Computed values

Crystal; Symmetry; Case; Theory; Atomic volume [A^3/atom]; experimental value
Bi4As2Se3; #164; -0.75% uniaxial strain parallel to [1-100]; rev-vdW-DF2; 28; -
W3CrO12; #8; (001) in-plane biaxial strain of +2%; PBEsol; 14; -
hexagonal trinickel nitride; -; (10-10) in-plane biaxial strain of +2%; HSE06; 10; -
rhombohedral LaAlO3; R-3c; -1% biaxial strain in the (10-10) plane; HSE06; 11; unstrained LaAlO3 (R-3c): volume = 10.85 Å³/atom (diffraction)
KAgPtF6; #149; (0001) in-plane biaxial strain of +1%; PBEsol; 18; -
CH6N4O4; P21/c; at 2 GPa; HSE06+D3; 8; CH6N4O4 (P21/c) at ambient pressure: volume = 9.09 Å³/atom (296 K, diffraction)
Al4PAsSb2; #38; under 1 GPa; r2SCAN; 25; -
Pt2NiZn; #47; AFM, alternating (010) planes; r2SCAN; 14; -
Cs3NaPd2H4; #38; -; PET-MAD-S 1.6+D3(BJ) (machine-learned potential); 24; -
Sc3Ga2Al2N7; #160; -; HSE06; 10; -
C12H12CrO6; #146; under 1 GPa; rVV10; 9; C12H12CrO6 (R3) at ambient pressure: volume = 10.30 Å³/atom (293 K, diffraction)
Cu2HgGeS4; #31; under 12 GPa; SevenNet-0 (machine-learned potential); 18; Cu2HgGeS4 (I-42m) at ambient pressure: volume = 19.84 Å³/atom (diffraction)
iron tetraboride (FeB4); #58; (001) in-plane biaxial strain of -3%; PET-OMat-S (machine-learned potential); 7; unstrained FeB4 (Pnnm): volume = 7.28 Å³/atom (diffraction)
CaH2S2; #164; -; r2SCAN+rVV10+SOC; 19; -
γ-copper monobromide; -; -; PET-MAD-S 1.6 (machine-learned potential); 23; volume = 23.03 Å³/atom (diffraction)
NpAu2Si2; I4/mmm; -; OFR2; 18; volume = 18.44 Å³/atom (diffraction)
stannite-type CuMn2InSe4; I-42m; -; r2SCAN; 25; -
Ti3MoSi4; #47; (001) in-plane biaxial strain of -1.5%; PET-MAD-S 1.6 (machine-learned potential); 14; -
Sc2CdGa2; #127; -; HISS; 20; -
Sc4NiPt2Cu; #166; -; r2SCAN; 17; -
ThFe2Si2; I4/mmm; -1.2% uniaxial strain along [100]; r2SCAN; 15; -
Li2Ge4O9; #29; -; PBEsol; 11; volume = 11.36 Å³/atom (90 K, diffraction)
BaLaNiBiO6; #8; -; CHGNet 0.3.0 (machine-learned potential); 14; -
SrAuP; #119; -; HSE06; 23; -